ZrAsS (P4/nmm) by HSE06+D3 → mean atomic volume 17.3 Å³ per atom
GaHf6N3 (#11) by r2SCAN meta-GGA → mean atomic volume 15.3 Å³ per atom
BiInS (#12) by vdW-DF3-opt2 → mean atomic volume 29.4 Å³ per atom
LaIrO3 (#62) by r2SCAN meta-GGA → mean atomic volume 12.7 Å³ per atom
B (#58) by r2SCAN meta-GGA → mean atomic volume 7.0 Å³ per atom; vs experiment: B (R-3m): volume 7.84 Å³/atom (297 K, diffraction)
layered perovskite Nd2Ti2O7 by r²SCAN+U → mean atomic volume 12.4 Å³ per atom; vs experiment: volume 12.26 Å³/atom (293 K, diffraction)
CrTeCl (P3m1) by r²SCAN+rVV10 → mean atomic volume 24.7 Å³ per atom
TlScSe2 (#166) by r²SCAN+rVV10 → mean atomic volume 25.6 Å³ per atom